Formula	Space group	Case	Theory	Remark	Result	experiment
HfNbCSi	#160	-	optB88-vdW	-	energy of formation -0.59 eV/atom	-
ordered Ga₀.₅In₀.₅N	#166	-	PET-OMAD-S+D3(BJ) (machine-learned potential)	-	volume 10.8 Å³/atom	-
ordered Ga₀.₈₇₅Al₀.₁₂₅P	#115	-	rSCAN	doubtful: it includes the strain energy of another functional's geometry	energy of formation -0.55 eV/atom	-
SiPbN₂F₂	#65	under an applied pressure of 2.5 GPa	PBEsol	-	volume 11.5 Å³/atom	-
Sr₂HfGeO₆	#225	-	PBE	-	mean electron mass 0.37 m_e	-
Ni-Cu compound NiCu₄	#166	-	AM05	-	density of states within about 0.2 eV of the Fermi level 0.469 states/eV per atom	-
Ti-Ta-W compound TiTaW₆	#47	ε_biax = +0.8% in the (001) plane	r²SCAN	-	lattice constant a 3.208 Å; lattice constant b 6.401 Å; lattice constant c 6.347 Å; density 16.97 g/cm³; mean distance to the nearest neighbour 2.756 Å; shortest distance from W to its first shell of neighbours 2.746 Å	-
Nb-Mo compound NbMo	#166	-	MACE-MPA-0 (machine-learned potential)	-	energy of formation -0.08 eV/atom	-
CoNiSi2	Pmc21	-	PET-OMAD-S (machine-learned potential)	-	volume 11.6 Å³/atom	-
MgZr₂N₃Br	#123	keeping the MgZr₂N₃I lattice	r²SCAN	-	density of states within about 0.2 eV of the Fermi level 0.221 states/eV per atom; shear modulus (Hill average) 53.11 GPa; Young's modulus (Hill average) 129.4 GPa; elastic constant C11 304.8 GPa; elastic constant C12 83.19 GPa; elastic constant C13 20.83 GPa	-
Zn2AsBr	P2	+0.8% biaxial strain in the (001) plane	PBE+D3(BJ)	-	volume 22.9 Å³/atom	-
Sc₂O₂Se	#139	-	rSCAN	-	calculated band gap 1.52 eV	-
L12 FePd3	Pm-3m	+2.4% biaxial strain in the (110) plane, other dimensions held	PBE	-	net moment 1.07 μB/atom	unstrained FePd3 (Cu3Au type, Pm-3m): saturation moment per atom 1.06 μB (300 K)
Co3Pd3Ni2	Pmm2	-	LDA	-	net moment 0.94 μB/atom	-
WMo₃S₆Se₂	#8	-	PBE0@PBE	-	calculated smallest direct gap 2.672 eV	-
LaCuSTe	#14	ε_biax = +1.5% in the (010) plane	PBEsol	-	calculated band gap 0.35 eV	-
ordered Ge₀.₅Si₀.₅O₂	#216	-	LDA	-	calculated smallest direct gap 4.000 eV	-
cubic BaTiO3	Pm-3m	-	r²SCAN	-	mean electron mass 0.64 m_e	BaTiO3 (P4mm): electron mass 6.5 m_e
Mn-Co-Ni compound MnCoNi₆	#123	uniaxially strained by -1% along [001]	PBE	-	volume 11.1 Å³/atom	-
CrMoC2	R-3m	at 9 GPa	PBE	-	lattice constant a 3.006 Å; lattice constant c 14.32 Å; density 7.646 g/cm³; mean distance to the nearest neighbour 2.084 Å; mean distance from the Cr site to its 6 nearest neighbours 2.061 Å	-
Si₂CGe	#31	-	GFN1-xTB (tight binding)	doubtful: it relaxed to a cell whose proportions differ from the given one's by over 8%	density of states within about 0.2 eV of the Fermi level 0.071 states/eV per atom	-
KLaTi₂O₆ (potassium lanthanum titanium oxide)	#38	-	HSE06	-	calculated band gap 3.56 eV	-
BiSbV₂O₈	#44	-	PBE+U	-	net moment 0.00 μB/atom	-
CoPdSi2	P21	-	PBE+rVV10L	-	density of states within about 0.2 eV of the Fermi level 0.420 states/eV per atom	-
Tl₂MgZnH₆ (thallium magnesium zinc hydride)	#225	ε_biax = +2.4% in the (110) plane	HSEsol	doubtful: the step to a band edge, which was taken from another method's bands, may not hold here	calculated smallest direct gap 1.488 eV	-
InP (indium phosphide)	-	ε_biax = +2.4% in the (110) plane	LDA	-	energy relative to the unstrained cell 11.92 meV/atom; mean in-plane stress, positive in tension 3.163 GPa	-
Sr₃VIr₂O₉ (strontium vanadium iridium oxide)	#194	-	PBE+U	-	largest spin moment on one atom 0.410 μB	-
Ni-Au-Sn compound Ni₃Au₃Sn₂	#25	-	PBEsol	-	density 13.38 g/cm³; mean distance to the nearest neighbour 2.664 Å; lattice constant a 4.373 Å; lattice constant b 5.741 Å; lattice constant c 4.964 Å; mean distance from the Au site to its 12 nearest neighbours 2.831 Å	-
VCo₄Ni₃Si₄ (vanadium cobalt nickel silicide)	#6	-	PBEsol	-	volume 10.7 Å³/atom	-
V4GaS8	F-43m	-	r²SCAN	-	volume 17.6 Å³/atom	volume 17.34 Å³/atom (diffraction)
CrNbS₄ (chromium niobium sulfide)	#187	ε_biax = +0.5% in the (0001) plane	rVV10	doubtful	strain normal to the (0001) plane -0.141 %	-
WMoN2	Pmma	-	LDA	-	density of states within about 0.2 eV of the Fermi level 0.438 states/eV per atom	-